We ran DFT-HSE06 on Sr2ZnTeO6 (C2/m) and found that its calculated smallest direct gap is 3.60 eV, its density is 6.13 g/cm³ and its energy relative to competing phases is 25 meV per atom. Measurements on it find a band gap of 4.14 eV (powder, 298 K, diffuse reflectance). We ran DFT-HSE06 on Sc₂CO (R-3m) and found that its calculated smallest direct gap is 1.98 eV.